Simulation summary

formula & symmetry & case & functional & remark & result & experimental value \\
\hline
TaWSe$_{4}$ & No. 164 & +0.5% biaxial strain in the (0001) plane & rev-vdW-DF2 & - & electronic DOS in a window of about ±0.4 eV centered on the Fermi energy 0.369 states/eV per atom & - \\
LaYAl2O6 & P4/mmm & - & DFT (LDA) & doubtful: it includes the strain energy of another functional's geometry & formation enthalpy -3.72 eV/atom & - \\
Li$_{3}$Mg$_{3}$Ag$_{2}$ & No. 38 & +1% biaxial strain in the (001) plane & DFT (PBEsol) & - & electronic DOS in a window of about ±0.2 eV centered on the Fermi energy 0.355 states/eV per atom; energy relative to the unstrained structure 0.752 meV atom⁻¹; mean biaxial stress (tension positive) 0.774 GPa & - \\
ilmenite-type zinc metasilicate & - & - & GW (G0W0@PBE) & - & calculated minimum vertical band gap 6.319 eV & - \\
Pb2SnTe4 & Ama2 & - & MACE-MPA-0 (machine-learned potential) & without LO-TO splitting & top zone-centre optical mode 164 cm-1 & - \\
NbVN$_{2}$ & No. 51 & - & MACE-MPA-0 (machine-learned potential) & - & lowest optical phonon frequency at Γ (imaginary shown as negative) 71.83 cm-1 & - \\
Ge2SnTiO6 & Amm2 & - & SevenNet-l3i5 (machine-learned potential) & - & lowest optical phonon frequency at Γ (imaginary shown as negative) -185.8 cm-1 & - \\
ordered Mg$_{0.5}$Zn$_{0.5}$O & No. 156 & -1.5% biaxial strain in the (0001) plane & DFT (PBEsol) & - & energy relative to the unstrained structure 3.639 meV atom⁻¹; mean biaxial stress (tension positive) -3.177 GPa & - \\
tungsten diphosphide & No. 12 & +2.25% shear strain between [010] and [001] & DFT (PBEsol) & - & ⟨d$_{NN}$⟩ 2.378 Å; minimum first-shell coordination distance d$_{min}$ of P 2.188 Å; maximum first-shell bond length around phosphorus 2.777 Å & - \\
CuMnSe$_{2}$ & No. 166 & - & SevenNet-0 (machine-learned potential) & - & atomic volume 18.3 Å³/atom & - \\
half-Heusler zirconium nickel tin & No. 216 & -2% biaxial strain in the (001) plane & GW (G0W0@PBE) & - & calculated minimum vertical band gap 1.517 eV & unstrained ZrNiSn (half-Heusler, F-43m): smallest direct gap = 1.0 eV (single crystal, optical reflectivity with Kramers-Kronig analysis) \\
ordered WS$_{0.5}$Se$_{1.5}$ & - & ultrathin sheet & HSE03 & doubtful & ionization potential 5.36 eV & - \\
MnFeCo6 & Fm-3m & - & DFT (PBE) & - & electronic DOS in a window of about ±0.2 eV centered on the Fermi energy 1.441 states/eV per atom; spin polarization ratio near the Fermi energy -18.81 %; Hill shear modulus 80.93 GPa; Young's modulus (Voigt–Reuss–Hill average) 206.0 GPa; elastic constant C$_{11}$ 206.6 GPa; elastic constant C$_{12}$ 123.5 GPa & - \\
ordered Hg$_{0.25}$Cd$_{0.75}$S$_{0.5}$Se$_{0.5}$ & No. 156 & -1% biaxial strain in the (0001) plane & DFT (r2SCAN) & - & energy relative to the unstrained structure 1.764 meV atom⁻¹; mean biaxial stress (tension positive) -0.902 GPa & - \\
CoNiCu$_{2}$ & No. 44 & -1.5% uniaxial strain along [001] & EAM (force field) & - & atomic volume 11.4 Å³/atom & - \\
ordered Sn$_{0.25}$Ge$_{0.5}$Si$_{0.25}$O$_{2}$ & No. 35 & - & DFT (LDA) & - & conduction-band effective mass 0.28 mₑ & - \\
bismuth telluroiodide & - & ultrathin sheet, +2% biaxial strain in its plane & DFT (r2SCAN) & - & lowest optical phonon frequency at Γ (imaginary shown as negative) 57.51 cm-1 & - \\
stannite copper manganese tin sulfide & No. 121 & +3% biaxial strain in the (110) plane & DFT (PBEsol) & - & electronic DOS in a window of about ±0.2 eV centered on the Fermi energy 0.135 states/eV per atom; spin polarization ratio near the Fermi energy 19.02 %; maximum spin magnetic moment on a single atom 4.057 μB; energy relative to the unstrained structure 12.69 meV atom⁻¹; mean biaxial stress (tension positive) 3.512 GPa & Cu2MnSnS4 (I-42m): ordered moment = 4.28 μB (for Mn, at 2 K, by neutron diffraction, on a single crystal) \\
cubic lead zirconate & No. 221 & - & PW91 & - & bulk modulus B$_{0}$ 158 GPa & PbZrO3 (Pbam): bulk modulus = 102 GPa \\
Pb$_{2}$ZrNbO$_{6}$ & No. 99 & - & DFT (r2SCAN) & - & electronic DOS in a window of about ±0.2 eV centered on the Fermi energy 0.252 states/eV per atom; relative energy E$_{rel}$ (reference: P4/mmm structure) -15.97 meV atom⁻¹ & - \\
GeTi$_{3}$Se$_{8}$ & No. 115 & at 1 GPa & DFT (PBEsol) & - & electronic DOS in a window of about ±0.4 eV centered on the Fermi energy 0.424 states/eV per atom & - \\
Fe$_{2}$CoNi & No. 123 & +0.5% biaxial strain in the (001) plane & MEAM (force field) & - & energy relative to the unstrained structure 0.377 meV atom⁻¹; mean biaxial stress (tension positive) 1.068 GPa & - \\
Pb$_{3}$ZrTi$_{2}$O$_{9}$ & No. 99 & - & DFT (PBEsol) & - & conduction-band effective mass 0.80 mₑ & - \\
Fe3Co & Cmmm & - & DFT (LDA) & - & atomic volume 10.4 Å³/atom & - \\